{"formula": "Al2LaGe2(11-20) slab", "sg": "No. 164", "case": "6.4 Å film", "xc": "r2SCAN meta-GGA", "computed band gap [eV]": 0.00, "measured": "bulk Al2LaGe2 (P-3m1): band gap = 0 eV (a metal, no gap)"}
{"formula": "Ga6PAs5(100) slab", "sg": "No. 5", "case": "11.9 Å film", "xc": "r2SCAN meta-GGA", "surface energy [J/m²]": 0.72}
{"formula": "Cu3TlSe2", "sg": "No. 12", "xc": "MACE-MPA-0 (machine-learned potential)", "volume [Å³ per atom]": 20.3}
{"formula": "PbCu3Nb12", "sg": "No. 202", "xc": "HSE06 hybrid DFT", "density of states within about 0.4 eV of the Fermi level [states/eV per atom]": 0.986, "energy of mixing from Nb3Cu and Nb3Pb in the Pm-3n structure [meV/atom]": 37.23}